Simulation summary

clinopyroxene MgGeO3 [C2/c] by PBEsol => theoretical smallest direct gap 2.734 eV [experiment: MgGeO3 (Pbca): optical gap = 5.68 eV (polycrystal, 295 K, diffuse reflectance)]
rutile germania [P42/mnm, No. 136], +0.75% equibiaxial strain in (110) by rigid-ion Morse (force field) (remark: without LO-TO splitting) => highest zone-center phonon frequency 962 cm⁻¹ [experiment: unstrained GeO2 (rutile, P42/mnm): highest zone-centre phonon = 870 cm⁻¹ (single crystal, nonpolarized backscattering Raman)]
BaCuF4 [Cmc21, No. 36], uniaxial strain ε = -2% along [100] by r²SCAN => density of states within about 0.4 eV of the Fermi level 0.342 states/eV per atom
zinc-blende GaP [F-43m] by PBEsol => theoretical smallest direct gap 1.474 eV [experiment: smallest direct gap = 2.78 eV (E0 end point of the alloy series)]
Hg4SSeTe2 [P3m1, No. 156] by r²SCAN => volume 32 Å³ per atom
barium tin oxide (BaSnO3) [Pm-3m, No. 221], at a pressure of 8 GPa by PET-OMAD-S+D3(BJ) (machine-learned potential) => lowest optical phonon at the zone centre (negative if imaginary) 142.7 cm⁻¹
Na2VO3 [Pnma] by PBE+U => lattice constant a 5.380 Å, lattice constant b 9.365 Å, lattice constant c 6.123 Å
ordered PdGe0.25Si0.75 [Pm, No. 6], -3% equibiaxial strain in (010) by PBE => volume 15 Å³ per atom
Ni2InBi [P4mm, No. 99], at a pressure of 16 GPa by PBEsol => change in volume -10.91 %
NiAl2 [P-3m1, No. 164], +1% equibiaxial strain in (0001) by r²SCAN => volume 14 Å³ per atom
HgInAl [F-43m, No. 216] by PBE => density of states within about 0.2 eV of the Fermi level 0.375 states/eV per atom, mean Fermi velocity 10.94 10⁵ m/s, shear modulus (Hill average) 3.87 GPa, Young's modulus (Hill average) 11.26 GPa, elastic constant C11 45.95 GPa, elastic constant C12 37.99 GPa
PbSi9 [R3m] by PET-MAD-S 1.6 (machine-learned potential) => volume 22 Å³ per atom
AuFeV2O7 [C2, No. 5], +0.5% equibiaxial strain in (001) by PBE => theoretical band gap 0.5 eV
Ti2WMoSi4 [Pm, No. 6], +3% equibiaxial strain in (001) by LDA => volume 14 Å³ per atom
BeCaO2 [I-42d] by PBEsol => formation energy -2.8 eV per atom
Ba2SrTi3O9 [P4mm, No. 99], -0.8% equibiaxial strain in (001) by LDA => strain normal to the (001) plane 0.868 %